Computed values

We ran r2SCAN meta-GGA on ZrPd₂Ge₂ (space group I4/mmm) and found that its volume is 17.0 Å³ per atom.
When ThAu2Be2 (space group I4/mmm) is calculated with r2SCAN meta-GGA, the volume is 17.4 Å³ per atom.
We ran r2SCAN+D4 on GeAs₂Te₄ (space group R3̄m) and found that its net moment is 0.00 μB per atom.
In the lab, ZnS (F-43m) shows a volume of 19.78 Å³/atom (diffraction). We ran r2SCAN, at 300 K with vibrations on zinc-blende ZnS (space group F-43m) and found that its volume at 300 K with vibrations by r2SCAN is 19.75 Å³ per atom.
When LiYSe₂ (space group Cm) is calculated with r2SCAN meta-GGA, the volume is 23.5 Å³ per atom.
When YNb₃O₆ (space group C2/m) is calculated with r2SCAN meta-GGA, the energy of formation is -2.73 eV per atom.
We ran r2SCAN+rVV10 on LaLuTe4 (space group P4mm) and found that its net moment is 0.00 μB per atom.
When Mg₂WTe₂Cl₄ (space group P3m1) is calculated with an independent-particle absorption spectrum (r2SCAN+rVV10, shifted to HSE06's gap), the birefringence at 589 nm is 0.708, the refractive index at 589 nm is 2.86 and the theoretical height of the onset of absorption above the band gap is 0.00 eV.